{"compound": "hexagonal AuScO2", "space_group": "P6_3/mmc", "system": "+1.5% biaxial strain in the (0001) plane", "method": "PET-OMat-S (machine-learned potential)", "V/N [Å³ per atom]": 14.5}
{"compound": "hexagonal SrLiSn", "space_group": "P6_3/mmc", "system": "+1% biaxial strain in the (0001) plane", "method": "DFT-LDA", "strain energy Es [meV/atom]": 1.453, "average in-plane normal stress (+ tensile, − compressive) [GPa]": 0.931}
{"compound": "trigonal Al3P2Sb", "space_group": "P3m1", "method": "GGA-PBE", "V/N [Å³ per atom]": 23.9}
{"compound": "tetragonal RbKNb2O6", "space_group": "P4/mmm", "method": "GGA-PBEsol", "V/N [Å³ per atom]": 12.9}
{"compound": "orthorhombic barium metasilicate", "space_group": "Amm2", "method": "MACE-MPA-0 (machine-learned potential)", "ΔEf [eV/atom]": -2.81, "expt.": "BaSiO3 (P212121): formation enthalpy -1623.6 kJ/mol (298 K)"}
{"compound": "trigonal Ga3N2P", "space_group": "P3m1", "method": "RPBE", "V/N [Å³ per atom]": 15.1}
{"compound": "trigonal ordered Ge0.25Si0.75O2", "space_group": "P3", "method": "GGA-PBE", "ΔEf [eV/atom]": -2.48}
{"compound": "Au3In4Sn2", "space_group": "P3m1", "method": "GGA-PBEsol", "D(E) averaged from about 0.2 eV below to about 0.2 eV above EF [states/eV per atom]": 0.344}
{"compound": "MgCd2O3", "space_group": "Cmc21", "method": "GGA-PBEsol", "ΔEf [eV/atom]": -1.58}
{"compound": "hexagonal silica", "space_group": "P6_222", "method": "HSE", "calculated band gap [eV]": 7.51, "expt.": "SiO2 (quartz, P3121): band gap 9.0 eV (approximate)"}
{"compound": "rhombohedral CuNbS3", "space_group": "R3c", "method": "GGA-PBEsol", "V/N [Å³ per atom]": 18.0}
{"compound": "rhombohedral WTaCSi", "space_group": "R3m", "method": "MACE-MPA-0 (machine-learned potential)", "lowest zone-center optical phonon frequency (negative if imaginary) [cm^-1]": 89.56}
{"compound": "rock salt lead selenide", "system": "+2% biaxial strain in the (001) plane, other dimensions held", "method": "GGA-PBEsol", "remark": "without LO-TO splitting", "maximum zone-center phonon frequency (no LO-TO splitting) [cm^-1]": 53, "expt.": "unstrained PbSe (Fm-3m): zone-centre TO phonon 44 cm⁻¹ (300 K)"}
{"compound": "rhombohedral TaNb3VN5", "space_group": "R3m", "method": "GGA-PBEsol", "V/N [Å³ per atom]": 10.1}
{"compound": "tetragonal Ba2TaRuO6", "space_group": "P4/mmm", "method": "GGA-PBEsol", "ΔEf [eV/atom]": -2.54}
{"compound": "rock salt tin monophosphide", "system": "+4.5% uniaxial strain along [001], other dimensions held", "method": "PBE+D3(BJ)", "lowest zone-center optical phonon frequency (negative if imaginary) [cm^-1]": -100.9}
{"compound": "groutite (HMnO2)", "system": "started as Pmc21", "method": "MACE-MPA-0 (machine-learned potential)", "remark": "not the ground state", "V/N [Å³ per atom]": 9.2, "expt.": "volume 8.72 Å³/atom (diffraction)"}
{"compound": "monoclinic ordered Al0.5Ga0.5As", "space_group": "Pm", "method": "HSE", "calculated minimum vertical band gap [eV]": 1.809}
{"compound": "SrSbFeMnO6", "space_group": "R3", "method": "PBE+U", "highest spin magnetic moment among all atomic sites [μ_B]": 4.282}
{"compound": "tetragonal AgO4I", "space_group": "I-42m", "system": "+2.4% biaxial strain in the (001) plane, other dimensions held", "method": "PBE+D3", "strain energy Es [meV/atom]": 5.826, "average in-plane normal stress (+ tensile, − compressive) [GPa]": 2.183}
{"compound": "trigonal CaMg2Bi2", "space_group": "P-3m1", "method": "PBE+D3(BJ)", "remark": "without LO-TO splitting", "maximum zone-center phonon frequency (no LO-TO splitting) [cm^-1]": 242}
{"compound": "monoclinic LiLa2RuO6", "space_group": "P2_1/c", "system": "-0.75% biaxial strain in the (100) plane", "method": "GGA-PBE", "remark": "not the ground state", "highest spin magnetic moment among all atomic sites [μ_B]": 1.905, "strain energy Es [meV/atom]": 0.979, "average in-plane normal stress (+ tensile, − compressive) [GPa]": -1.389, "expt.": "unstrained LiLa2RuO6 (P21/c): ordered moment 2.2 μB (powder, for Ru, neutron diffraction)"}
{"compound": "rhombohedral Hf2Nb2VC5", "space_group": "R3m", "method": "PET-MAD-S 1.6 (machine-learned potential)", "V/N [Å³ per atom]": 11.3}
{"compound": "rhombohedral PbSiCSn", "space_group": "R3m", "method": "LAK", "calculated band gap [eV]": 0.00}
{"compound": "rhombohedral LiAuCl2", "space_group": "R-3m", "system": "on the lattice of LiAgCl2", "method": "PBE+D3(BJ)", "electron effective mass m* [m0]": 0.36}
{"compound": "Ga3Al3NAs5", "space_group": "Pmm2", "system": "+1.6% biaxial strain in the (001) plane, other dimensions held", "method": "optB88-vdW", "electron effective mass m* [m0]": 0.05}
{"compound": "hexagonal ZrSSe", "space_group": "P-6m2", "method": "PBE+D3(BJ)", "ΔEf [eV/atom]": -1.35}
{"compound": "rutile-type magnesium hydride", "method": "GGA-PBE", "harmonic mean of the directional hole effective masses [m0]": 0.999}
{"compound": "cubic potassium aluminate", "method": "GGA-PBEsol", "crystallographic density Dx [g/cm^3]": 2.536, "⟨dNN⟩ [Å]": 2.131, "cell length a [Å]": 8.009, "⟨d⟩ from the K site to its 20 NNs [Å]": 3.380, "expt.": "a = 7.69 Å (cubic, high-cristobalite related)"}
{"compound": "trigonal ordered In0.5Al0.5P", "space_group": "P3m1", "method": "GW (G0W0@PBE)", "calculated minimum vertical band gap [eV]": 2.412, "expt.": "In0.5Al0.5P (zincblende random alloy, F-43m): smallest direct gap 2.6 eV (film, low-temperature optical absorption)"}
{"compound": "orthorhombic Eu2Fe4P3As", "space_group": "Amm2", "method": "PBE+U", "highest spin magnetic moment among all atomic sites [μ_B]": 6.710}
{"compound": "monoclinic KSrFe4As4", "space_group": "C2/m", "method": "GGA-PBEsol", "remark": "doubtful", "cell length a [Å]": 12.85}